compound & space group & case & measured & functional & remark & result \\
\hline
rhombohedral BP & No. 166 & - & BP (F-43m): formation enthalpy = -115 kJ/mol (give or take 0.024, from β-rhombohedral boron and white phosphorus, at 298 K, by fluorine combustion calorimetry) & PBEsol & - & formation energy per atom -0.34 eV atom⁻¹ \\
Sn2S3Te & Pm & - & - & HSE06+D3(BJ) & - & calculated E_gap 0.46 eV \\
hexagonal Ag2Cu3In & No. 189 & - & - & PBEsol & - & electrical resistivity at 300 K 6.9 uOhm cm \\
rhombohedral GeSiC2 & No. 160 & under uniaxial strain of +0.5% in the [0001] direction & - & PBEsol & without LO-TO splitting & highest Γ-point phonon frequency 919 cm^-1 \\